Simulation summary

Crystal & Symmetry & Case & Method & Remark & Result & measured \\
\hline
monoclinic Si$_2$H$_8$NO$_2$P & P2$_1$/c & - & rVV10 & - & lowest Γ-point phonon frequency excluding acoustic modes (imaginary reported as negative) 37.80 cm⁻¹ & - \\
trigonal Rb$_2$MoF$_6$ & P$\bar{3}$m1 & - & HSE12s & doubtful: the cells may be in different spin or electronic states, so their differences needn't come from the stated change & calculated band-gap energy 2.3 eV & - \\
rhombohedral RbNiF$_6$ & R$\bar{3}$m & using the RbPdF$_6$ cell parameters & DFT (PBEsol) & - & electronic density of states near the Fermi level (within about 0.2 eV) 1.061 states/eV per atom; spin polarisation near the Fermi level -93.39 %; maximum local spin moment 0.426 μB & - \\
chalcopyrite-type ZnSnSb$_2$ & - & - & hybrid DFT (HSE06) & - & calculated lowest direct band-gap energy E$_{dir}$ 0.498 eV & band gap = 0.4 eV (chalcopyrite, 298 K) \\
monoclinic Mn$_2$CrTe$_6$ & C2/m & - & r2SCAN+rVV10 & - & mean distance between the manganese site and the 6 closest atoms 2.711 angstrom & - \\
Hf3Ru4Zn & R-3m & +3% biaxial strain in the (0001) plane, other dimensions held & DFT (PBEsol) & - & electronic density of states near the Fermi level (within about 0.2 eV) 0.526 states/eV per atom; E$_{strained}$ − E$_{unstrained}$ 39.11 meV/atom; direction-averaged in-plane stress σ$_{ip}$ (positive for tension) 12.38 GPa & - \\
ScSiO & R-3m & - & DFT (PBEsol) & - & heat of formation -2.1 eV/atom & - \\
RuMnPt3Ni & P4mm & at 2 GPa & DFT (r2SCAN) & doubtful & lattice parameter along the a axis 2.746 angstrom; unit-cell parameter c 11.16 angstrom; D$_{calc}$ 15.78 g/cc; average nearest-neighbor distance ⟨d$_{NN}$⟩ 2.668 angstrom; mean distance between the ruthenium site and the 12 closest atoms 2.733 angstrom & - \\
rhombohedral VHfCN & R3m & - & r2SCAN+SOC & - & calculated band-gap energy 0.0 eV & - \\
orthorhombic CsCN & Pmmn & - & hybrid DFT (HSE06) & - & θ$_D$ from elastic constants 108.8 K & - \\
orthorhombic Nb$_{11}$Ta & Cmmm & - & hybrid DFT (HSE06) & - & heat of formation 0.0 eV/atom & - \\
rhombohedral TiSe$_2$ & R$\bar{3}$m & - & TM & doubtful: it includes the strain energy of another functional's geometry & heat of formation -1.2 eV/atom & - \\
monoclinic LiNb$_{13}$O$_{33}$ & C2/m & sheared by +0.75% between the [100] and [010] axes & BEEF-vdW & doubtful: the cells may differ in a second way, such as a distortion that only some of them made, so their differences needn't come from the stated change & electron band mass 0.88 m_e & - \\
trigonal Ag$_2$CeN$_2$ & P$\bar{3}$m1 & - & DFT (r2SCAN) & - & electronic density of states near the Fermi level (within about 0.2 eV) 0.120 states/eV per atom & - \\
CaSiF6 & R-3 & - & hybrid DFT (HSE06) & - & threshold energy for strong absorption (10 per micrometer) 10.99 eV; R at 589 nm 1.703 %; refractive index at a wavelength of 589 nm 1.300; imaginary part of the refractive index at 589 nm 0.000; refractive index at a wavelength of 193 nm 1.337; imaginary part of the refractive index at 193 nm 0.000 & - \\
trigonal Au$_5$In$_4$Bi & P3m1 & - & r2SCAN+SOC & - & electronic density of states near the Fermi level (within about 0.2 eV) 0.370 states/eV per atom & - \\
hexagonal TiCu$_3$Al$_2$ & P6$_3$/mmc & - & PBEsol+DMFT & - & calculated band-gap energy 0.0 eV & - \\
In2Ga2GeO8 & C2/m & -1% biaxial strain in the (001) plane & PBEsol+D3 & doubtful & hole effective mass m$_h$* harmonically averaged over directions 3.556 m_e & - \\
AgAl2AsSe2 & I-4m2 & - & WC & - & lowest Γ-point phonon frequency excluding acoustic modes (imaginary reported as negative) 37.04 cm⁻¹ & - \\
hexagonal ScMn$_5$ & P6/mmm & using the ScCo$_5$ cell parameters & DFT (PBEsol) & - & calculated band-gap energy 0.0 eV & - \\
orthorhombic AgAlS$_2$ & Pna2$_1$ & +3% [001] uniaxial strain & DFT (PBEsol) & - & mean atomic volume 21 Å³ per atom & unstrained AgAlS2 (P3m1): volume = 18.14 Å³/atom (diffraction) \\
orthorhombic K$_2$PdH$_3$Cl & Amm2 & - & DFT (PBEsol) & without LO-TO splitting & highest phonon wavenumber at q = 0 (without LO–TO splitting) 1986 cm⁻¹ & - \\
rhombohedral KNa$_2$YCl$_6$ & R3 & - & hybrid DFT (HSE06) & - & mean atomic volume 29 Å³ per atom & - \\
hexagonal KIrS$_2$ & P6$_3$/mmc & - & hybrid DFT (HSE06) & - & stiffness matrix element C13 40.73 GPa; stiffness matrix element C33 92.69 GPa; stiffness matrix element C44 31.02 GPa; isotropic Poisson ratio (VRH) 0.268; longitudinal sound velocity v$_l$ (polycrystalline) 4.667 km/s; isotropic aggregate V$_S$ 2.627 km/s & - \\